DFT results

| Crystal | Space group | Case | measured | Theory | Remark | Result |
|---|---|---|---|---|---|---|
| TaWS3Te | P3m1 | - | - | r²SCAN+rVV10 | - | density of states within about 0.2 eV of the Fermi level 0.428 states/eV per atom |
| 2H-SiC | P63mc | +1.5% biaxial strain in the (0001) plane | unstrained SiC (P63mc): volume 10.34 Å³/atom (diffraction) | PBE | - | volume 10.8 Å³ per atom |
| Ge8S2Se5Te | Pm | +2% axial strain in the [100] direction | - | r2SCAN | - | hole mass (harmonic mean over directions) 0.464 m_e |
| HfSiC2 | P63mc | - | - | SevenNet-0 (machine-learned potential) | - | shear modulus (Hill average) 68.30 GPa; Young's modulus (Hill average) 183.2 GPa; elastic constant C11 313.2 GPa; elastic constant C12 146.4 GPa; elastic constant C13 145.8 GPa; elastic constant C33 244.5 GPa |
| alpha-CaF2 | - | - | a = 5.463 Å (298 K, diffraction), density 3.181 g/cm³ (fluorite, 298 K) | PBEsol | - | lattice constant a 5.418 Å; density 3.260 g/cm³; mean distance to the nearest neighbour 2.346 Å |
| InGaNAs | Pmm2 | under biaxial strain of -2% in the (100) plane | - | PBEsol | - | longest distance from N to its first shell of neighbours 2.200 Å; strain normal to the (100) plane 2.510 % |
| CsCaI3 | Pnma | cell parameters taken from RbCaI3 | - | PBEsol | - | hole mass (harmonic mean over directions) 0.766 m_e |
| SnSb2S2Te2 | - | sheet, under an in-plane biaxial strain of +1% | - | PBEsol | - | energy relative to the unstrained cell 1.271 meV/atom; mean in-plane stress, positive in tension 1.035 N/m |
| PbCd2I6 | R3m | - | - | MACE-MPA-0+D3(BJ) (machine-learned potential) | without LO-TO splitting | top optical phonon 143 cm⁻¹ |
| IrPtSi2 | P21/m | - | - | WC | - | density of states within about 0.2 eV of the Fermi level 0.136 states/eV per atom |
| HfWO4 | Pmmm | - | - | PBEsol | - | energy of formation -2.64 eV per atom |
| TaVO5 | P2/m | under 5 GPa pressure | - | BLYP | doubtful | mean electron mass 0.78 electron masses |
| TaNbO5 | Pm | under 4.5 GPa pressure | - | PBE | - | volume 13.8 Å³ per atom |
| GeSi3 | R3m | under 1.5 GPa pressure | - | SCAN | - | computed band gap 0.72 eV |
| CdMnO2 | R-3m | at 5 GPa | - | PBE | - | lattice constant a 3.229 Å; lattice constant c 15.89 Å; density 6.924 g/cm³; mean distance to the nearest neighbour 2.249 Å; shortest distance from O to its first shell of neighbours 2.209 Å; longest distance from O to its first shell of neighbours 2.369 Å |
| Sr2GaAl2Ge | Pmm2 | - | - | PBEsol | - | density of states within about 0.2 eV of the Fermi level 0.357 states/eV per atom |